DFT results

* Ga4TeS3Se2 (space group P1): GGA-PBE ΔE_mix vs. Cc Ga2S2Se and Cc Ga2Te2Se 23.98 meV per atom
* CdZnW2O8 (space group P2): DFT-LDA conduction-band effective mass 1.77 m0
* GeSi5 (space group P3m1), (11-20) surface, 5.8 Å film, hydrogen-capped: HSE06@PBE calculated bandgap 2.15 eV
* δ-molybdenum mononitride (space group P63mc), C(i)[0], 32-atom cell: GGA-PBE mean density of states in a window of roughly ±0.4 eV centred on E_F 0.419 states/eV per atom
* tetragonal Sn2GeC (space group P-4m2): optB88-vdW mean density of states in a window of roughly ±0.4 eV centred on E_F 0.196 states/eV per atom
* monoclinic InGaAl4P4As2 (space group C2): GGA-PBEsol K_0 78 GPa
* trigonal SnGe (space group P-3m1), P(Ge), 1 in 18: GGA-PBEsol mean density of states in a window of roughly ±0.4 eV centred on E_F 0.277 states/eV per atom
* Zr3WRu2Si3 (space group Amm2): r2SCAN meta-GGA mean density of states in a window of roughly ±0.4 eV centred on E_F 0.351 states/eV per atom
* cubic NaO3I (space group P213): MACE-MPA-0 (machine-learned potential) ΔE_f -1.11 eV per atom [expt.: NaO3I (Pnma): formation enthalpy -482 kJ/mol, or -0.999 eV/atom (298 K)]
* boron nitride, 2D form: BLYP IP 5.51 eV
* monoclinic MoSSe (space group Cm), 2D form, 1 layer: DFT-LDA (remark: doubtful: it includes the strain energy of another functional's geometry) ΔE_f -0.86 eV per atom
* rhombohedral NbSTe (space group R3m): PBE+D3(BJ) cell volume per atom 21.7 Å3/atom
* monoclinic BiSbSe3 (space group C2/m): PBE+D3(BJ) lattice parameter along the a axis 14.57 angstrom, lattice parameter b 3.993 angstrom, c lattice constant 9.167 angstrom, density 7.082 g/cm³, ⟨d_NN⟩ 2.710 angstrom, conventional-cell β 93.74 deg
* AgBr (space group F-43m): GFN1-xTB (tight binding) cell volume per atom 31.6 Å3/atom [expt.: AgBr (Fm-3m): volume 24.04 Å³/atom (diffraction)]
* monoclinic Sb4Se3Te3 (space group Pm): MACE-MPA-0+D3(BJ) (machine-learned potential) cell volume per atom 28.7 Å3/atom
* beta-Ge3N4 (space group P63/m), neutral N interstitial, 42-atom cell, N-rich: r2SCAN meta-GGA formation energy E_f 4.74 eV
* η-AuSn4 (space group Ccce): MACE-MPA-0 (machine-learned potential) ΔE_f -0.08 eV per atom [expt.: AuSn4 (η, Aea2): formation enthalpy -38.7 kJ/mol (273 K)]
* orthorhombic Mg2Y4Ni2CuAg (space group Amm2): PET-OMat-S (machine-learned potential) Hill-averaged shear modulus G_H 22.50 GPa, isotropic Young's modulus in the Voigt–Reuss–Hill (VRH) scheme 60.21 GPa, Γ-point frequency of the computational cell's topmost phonon branch 211.4 cm^-1, ΔE_mix vs. Cmmm MgY2NiAg and Cmmm MgY2NiCu 3.151 meV per atom, ν (Hill average) 0.338, v_L (polycrystal) 4.166 km/s
* (010)-oriented monoclinic Sb2SeTe2 surface (space group Cm), 8.4 Å film: RPBE+D3 (remark: doubtful: it includes the strain energy of another functional's geometry) surface energy 0.47 J/m²
* orthorhombic BaSrRu2O6 (space group Amm2), O(i)[0], 30-atom cell, from the pure elements: MACE-MPA-0 (machine-learned potential) formation energy E_f 0.75 eV
* cubic BAs (space group F-43m), (110) surface, 21.9 Å film: HSE06@PBE calculated smallest valence-to-conduction band gap at the same k-point 2.236 eV [expt.: bulk BAs (zinc blende, F-43m): smallest direct gap 4.12 eV (300 K, spectroscopic ellipsometry)]
* monoclinic W2SSe3 (space group P2/m), 2D form, 2 layers: HSE06@PBE calculated smallest valence-to-conduction band gap at the same k-point 1.859 eV
* cobalt, film with its surfaces parallel to the (0001) planes, about 12 Å thick, with Cu for the outermost Co: GGA-PBE ⟨d_NN⟩ 2.452 angstrom, thickness d from the bottommost to the topmost atom 10.21 angstrom, distance from a substituted site to the nearest host atom in the film 2.565 angstrom
* monoclinic Hf2Se3S3 (space group Pm), 2D form, 3 layers: r²SCAN+D3(BJ) (remark: doubtful) E_vac − E_CBM 5.90 eV
* (11-20)-oriented rhombohedral InAlPSb surface (space group R3m), 8.4 Å film: DFT-LDA (remark: doubtful: it includes the strain energy of another functional's geometry) surface energy 0.49 J/m²
* Al5GeH18 (space group Cm), middle pair: revPBE calculated largest energy gap near the Fermi level 1.125 eV, calculated E_LUMO − E_HOMO 1.125 eV
* In2O3 (space group C2/m): SevenNet-0 (machine-learned potential) cell volume per atom 12.8 Å3/atom [expt.: In2O3 (R-3c): volume 12.61 Å³/atom (diffraction)]
* Zn5S3Te2 (space group C2): r2SCAN meta-GGA calculated bandgap 2.13 eV
* (101)-oriented tetragonal diiron boride surface (space group I4/mcm), 7.9 Å film: DFT-LDA calculated bandgap 0.00 eV [expt.: bulk Fe2B (I4/mcm): band gap 0 eV (a metal, no gap)]
* Hf2ZrS4Se2 (space group C2/m), sheet, 1 layer: DFT-LDA IP 6.17 eV
* (0001)-oriented beta-silicon nitride surface, 7.3 Å film: GGA-PBE calculated bandgap 1.84 eV [expt.: bulk Si3N4 (amorphous): band gap 5.0 eV (approximate value)]
* ZnSnAs2 (space group R3m), neutral Zn vacancy, 28-atom cell: optB88-vdW mean density of states in a window of roughly ±0.4 eV centred on E_F 0.214 states/eV per atom